With DFT (r2SCAN), we obtain for the (001) Gd11InAl20O48 surface (space group No. 22) (remark: may be polar) an E_surf of 2.1 J/m2.
Calculations on In3Te4 (space group No. 166) with r²SCAN+rVV10 yield an E_exf per unit area of 18.3 meV/Å^2.
With hybrid DFT (HSE06), we obtain for Mg3Se2S (space group No. 9) a formation energy of -1.5 eV/atom.
With r²SCAN+rVV10, we obtain for In2VTe4 (space group P-3m1) a shear modulus G of 15 GPa and an elastic modulus (E) of 39 GPa.
With an optimally tuned hybrid (PBE-based, with a spin-orbit correction), we obtain for SrAl2O4 (strontium monoaluminate) (space group No. 14) a calculated E_g^dir − E_g (optimally tuned hybrid) of 0.00 eV.
With DFT (r2SCAN), we obtain for LaFeSi (space group P4/nmm) an average volume per atom of 21 A^3/atom.
Calculations on MnSi2 (manganese disilicide) (space group No. 123) (no spin) with DFT (r2SCAN) yield an average volume per atom of 13 A^3/atom.
Calculations on the (011) Co6Ge2B surface (space group No. 38) with DFT (r2SCAN) (remark: on (011), next to Co) yield a r2SCAN H2O* dissociation barrier of 0.99 eV, a r2SCAN H2O(g) dissociative chemisorption barrier of 0.42 eV, a H2O dissociated-state energy with the fragments next to each other (r2SCAN meta-GGA) of -1.02 eV and a H2O dissociation TS energy (r2SCAN) of 0.421 eV.
With hybrid DFT (HSE06), we obtain for delafossite AgInO2 (space group R-3m) a HSE06 conduction-band complexity factor of 1, a HSE06 conduction-band effective mass in the light-mass direction of 0.28 m_e, a HSE06 conduction-band effective mass in the heavy-mass direction of 0.37 m_e, an assured Fermi surface complexity factor for electrons from HSE06 of 1, an assured electron density-of-states effective mass (HSE06) of 0.33 m_e and a smallest HSE06 direct gap between the first and second conduction bands near the band edge (up to 5 eV) of 4.19 eV.
With DFT (r2SCAN), we obtain for AuCdSb (space group No. 216) a shear modulus G of 17 GPa and an elastic modulus (E) of 48 GPa.
Calculations on Nb5W3 (space group No. 65) with DFT (r2SCAN) yield a formation energy of 0.0 eV/atom.
Calculations on SnB4O7 (tin(II) tetraborate) (space group No. 31) with DFT (r2SCAN) yield an electron band mass of 0.68 m_e.
Calculations on AlTi7F24 (space group No. 2) with r²SCAN+U yield a largest atom-resolved magnetic moment of 0.72 μ_B, a volume magnetization μ_0M of 0.19 T and an energy gain of the FM state over the most stable alternative spin configuration of 2 meV per magnetic atom.
Calculations on FeCoSi (space group No. 164) with DFT (r2SCAN) yield a B_0 of 245 GPa.
Calculations on Sc2VC2 (space group No. 15) with DFT (r2SCAN) yield a magnetization M of 0.0 μB per atom.
With harmonic phonons (r²SCAN+U, with PBEsol+U's Born charges), we obtain for WMoO4 (space group Cmmm) a softest zone-centre optic mode frequency (r²SCAN+U, negative when imaginary) of 84 cm-1, a r2SCAN+U maximum zone-center phonon frequency without the nonanalytic correction of 772 cm-1, a lowest phonon frequency at cell-doubling wave vectors (r2SCAN+U, negative if imaginary) of 46 cm-1, a r2SCAN+U most negative phonon frequency (0 if no imaginary modes) of 0 cm-1, a maximum phonon frequency (r2SCAN+U) of 783 cm-1 and a centroid of the r2SCAN+U phonon DOS of 383 cm-1.
Calculations on KRuP (space group No. 129) with r²SCAN+rVV10 yield a B_0 of 22 GPa.
With r²SCAN+U, we obtain for V3Si2O8 (space group No. 7) a shear modulus G of 99 GPa and an elastic modulus (E) of 252 GPa.
With DFT (r2SCAN), we obtain for the H interstitial in TiVC (space group No. 122) a binding energy for single-H insertion of 0.56 eV, a relaxation volume of one H interstitial of 0.8 Å^3 and a M_tot(host cell + one H atom) − M_tot(host cell) of 0.00 μ_B.
With r²SCAN+rVV10, we obtain for the (100) Tl2SnSe5 surface (space group No. 140) an E_surf of 0.3 J/m2.
With r²SCAN+rVV10, we obtain for sulvanite-type Cu3NbTe4 (remark: another defect is cheaper) an energy cost of the most favourable interchange of two atoms of different species of 2.86 eV.
Experimentally, BiTaO4 (P-1) has a band gap of 3.06 eV (powder, UV-vis diffuse reflectance). With evGW0 from r²SCAN, we obtain for alpha-bismuth orthotantalate an evGW0 direct band gap of 4.81 eV.
Calculations on the (111) Zr6Ni16Al7 surface (space group No. 225) (no spin) with DFT (r2SCAN) yield an E_surf of 2.3 J/m2.
With DFT (r2SCAN), we obtain for TiP-type HfAs (space group No. 194) a B_0 of 135 GPa.
With DFT (r2SCAN), we obtain for NbPd6Cd (space group No. 123) a formation energy of -0.4 eV/atom.
Calculations on the (011) MnP-type platinum monogermanide surface (space group No. 62) with DFT (r2SCAN) (remark: on (011), C next to Ge, H to Pt) yield a CH4 dissociated-state energy with the fragments next to each other (r2SCAN meta-GGA) of 0.31 eV.
With DFT (r2SCAN), we obtain for Na2SiP2 (space group No. 72) a density of 2.08 g/cm³, a signed distance to the hull of all other phases (positive above) of -49 meV/atom and an E_coh of 3.24 eV/atom.
With r²SCAN+rVV10, we obtain for RbInTe (space group No. 186) a magnetization M of 0.0 μB per atom.
Calculations on interstitial He in Bi2Mg4O9 (space group P-3c1) with DFT (r2SCAN) yield a binding energy for single-He insertion of -1.02 eV, a relaxation volume of one He interstitial of 3.2 Å^3 and a M_tot(host cell + one He atom) − M_tot(host cell) of 0.00 μ_B.
With DFT (r2SCAN), we obtain for Zn2SnGeP4 (space group I-4) a B_0 of 79 GPa.
Calculations on the (112) Pd2Au5Zn surface (space group No. 99) with DFT (r2SCAN) (remark: on the second side of (112), with the saddle 0.58 eV below the gas) yield a r2SCAN H2S(g) dissociative chemisorption barrier of 0.00 eV.
With the study of doping limits (r²SCAN, against HSE06's band edges), we obtain for cubic barium zirconium oxide a p-type Fermi level limit above E_v of 0.88 eV and an E_C − E_F at the n-type doping limit of -0.67 eV.